DFT results

Calculations on HfN [P6_3/mmc, hexagonal] (starting from the P63/mmc structure) with r2SCAN yield a volume of 11.6 Å³ per atom. In the lab, HfN (Fm-3m) shows a volume of 11.53 Å³/atom (diffraction).
Calculations on Al2AgAuO4 [P-6m2, hexagonal] with r2SCAN yield a hole mass (harmonic mean over directions) of 0.483 m_e.
With PET-OMat-S+D3(BJ) (machine-learned potential), we obtain for Se [C222_1, orthorhombic] (-0.5% uniaxial strain parallel to [100]) (remark: doubtful: it relaxed to a cell whose proportions differ from the given one's by over 8%) a volume of 27.3 Å³ per atom. As measured, unstrained Se (P21/c) has a volume of 30.28 Å³/atom (diffraction).
With LDA, we obtain for Au3Cd4 [I4/mmm, tetragonal] (cell parameters taken from Au3Ag4) a density of states within about 0.2 eV of the Fermi level of 0.250 states/eV per atom.
Calculations on C18H4F4N4S4 [P-1, triclinic] with HSE06+D3 yield a longest distance from H to its first shell of neighbours of 1.083 Å.
Calculations on Zr4CrMn3 [P4/mmm, tetragonal] (cell parameters taken from Mo4CrMn3) with PBEsol yield a density of states within about 0.2 eV of the Fermi level of 1.103 states/eV per atom.
With PBEsol+DMFT, we obtain for Sr2YRuO6 [P4/mmm, tetragonal] a theoretical band gap of 0.00 eV.
Calculations on MgCu2SnS4 [P-42m, tetragonal] with rSCAN yield a hole mass (harmonic mean over directions) of 0.467 m_e.
With TM, we obtain for MnCu4ZnGaSn [P4/mmm, tetragonal] a theoretical band gap of 0.00 eV.
Calculations on YAg2Pb2 [I4/mmm] with PBEsol yield a formation energy of -0.08 eV per atom.
With PBEsol, we obtain for Mg4Zn4TeSSe6 [Cm] a hole mass (harmonic mean over directions) of 0.344 m_e.
With PBEsol, we obtain for Cu2NiSiSe4 [Pmn2_1, orthorhombic] a density of states within about 0.4 eV of the Fermi level of 0.694 states/eV per atom, a spin polarisation near the Fermi level of -14.79 % and a largest spin moment on one atom of 0.383 μB.
With PET-OMAD-S (machine-learned potential), we obtain for BeCd3Te3S [R3m, rhombohedral] an elastic constant C44 of 14.26 GPa, a Poisson's ratio (Hill average) of 0.346, a longitudinal speed of sound in a polycrystal of 3.547 km/s, a transverse speed of sound in a polycrystal of 1.723 km/s and an elastic Debye temperature of 189.1 K.
Calculations on CuGaF4 [P-43m, cubic] (4 GPa) with SCAN yield a density of states within about 0.2 eV of the Fermi level of 1.216 states/eV per atom.
Calculations on S [P2_1/c, monoclinic] with r2SCAN+D3(BJ) yield a volume of 25.2 Å³ per atom. In the lab, S (Fddd) shows a volume of 25.76 Å³/atom (298 K, diffraction).
With r2SCAN, we obtain for Zr2MoGe2Si4 [C2, monoclinic] (6 GPa) (remark: doubtful: two programs disagree under PBEsol) a refractive index at 589 nm of 4.321.